LiTaO3 (Cmcm)
functional: MACE-MPA-0 (machine-learned potential)
cell volume per atom: 14.8 Å3/atom
experimental value: LiTaO3 (R3c): volume 10.56 Å³/atom (diffraction)

ordered Ga0.2Al0.4In0.4Sb (Cm)
functional: PBEsol
formation enthalpy: -0.09 eV per atom

MnFe3 (P-6m2), (11-20) face, 6.1 Å slab
functional: PBEsol
remark: doubtful
vacuum work function: 4.53 eV

ordered Sb2Te2.5Se0.5 (Cm), (010) face, 8.5 Å slab
functional: PBEsol
⟨dNN⟩: 2.749 Å
separation of the film's two opposite outermost atomic planes: 8.455 Å
separation of the closest pair of atoms: 2.565 Å

Ga3Al3As3SbP2 (P31m), Zn_Ga center, on 1 of 9 sublattice sites
functional: WC
remark: doubtful: it includes the strain energy of another functional's geometry
ΔE_sub: 0.70 eV

Ga3SbS4 (I4/mmm), (100) surface, 5.5 Å film
functional: PBE
⟨dNN⟩: 2.523 Å
separation of the film's two opposite outermost atomic planes: 2.847 Å
separation of the closest pair of atoms: 2.475 Å

rutile-type SiO2, (100) face, 6.4 Å slab
functional: BKS (force field)
E_surf: 3.02 J m-2
experimental value: SiO2 (amorphous): mean surface energy 0.26 J/m² (siloxane (Si-O-Si) surface)

ordered Cd0.5Zn0.5Se (P3m1), (11-20) face, 4.1 Å slab
functional: r2SCAN
ionization potential: 6.25 eV

Ga2TeSe (P-6m2), As substituting for Se, 12.5% As
functional: PBE+D3(BJ)
remark: doubtful: the moment doesn't fit the electron count, so bands are partly filled on this k-mesh
total magnetic moment per cell: 0.540 Bohr magnetons
largest local spin magnetic moment μ_spin: 0.030 Bohr magnetons

Pt2Rh, (0001) film, about 14 Å thick ({111} on the underlying cubic axes), with Ni for the outermost Pt
functional: PBEsol
density of states within about 0.2 eV of the Fermi energy: 2.005 states/eV per atom
near-EF spin polarization: -24.12 %
largest local spin magnetic moment μ_spin: 0.883 Bohr magnetons

IrPd2NiGe2 (P4/nmm), (100) face, 5.6 Å slab
functional: PBEsol
vacuum work function: 4.85 eV

InGaAlSb3 (P3m1), (11-20) surface, 8.9 Å film
functional: HSE06
conduction band minimum below the vacuum level: 3.79 eV

wurtzite InSb, (11-20) face, 7.0 Å slab
functional: r2SCAN
conduction band minimum below the vacuum level: 4.20 eV
experimental value: InSb (F-43m): electron affinity 4.59 eV

ordered Sn0.25Si0.75 (I-42d)
functional: PBEsol
remark: doubtful: it includes the strain energy of another functional's geometry
ΔE_mix vs. I41/amd Sn and I41/amd Si: 115.2 meV per atom

alpha-GeSe (Pnma), sheet, 2 layers
functional: HSE06@PBE
ionization potential: 4.75 eV
experimental value: GeSe (orthorhombic (GeS-type, Pnma)): ionisation energy 5.47 eV (photoemission)

wurtzite BeO, Li_Be center, doped with 12.5% lithium and biaxially strained by +2.4% in the (0001) plane
functional: revPBE+D3(BJ)
total magnetic moment per cell: 1 Bohr magnetons
largest local spin magnetic moment μ_spin: 0.245 Bohr magnetons